When Mg2ZnN2 (I4/mmm, tetragonal) (+1% uniaxial strain along [100]) is calculated with PBE0-1/3, the calculated band gap is 2.58 eV.
We ran DD-RSH-CAM on Sr3CaS2O2 (P4/mmm, tetragonal) and found that its calculated band gap is 4.53 eV.
We ran r2SCAN on Ba4In5GaSi2 (Imm2, orthorhombic) and found that its calculated band gap is 0.00 eV.
When wurtz-stannite Ag2CdSiS4 (-0.8% biaxial strain in the (010) plane) is calculated with HSE06, the calculated band gap is 2.23 eV. In experiments on unstrained Ag2CdSiS4 (Pmn21), the band gap is 2.56 eV (powder, diffuse reflectance).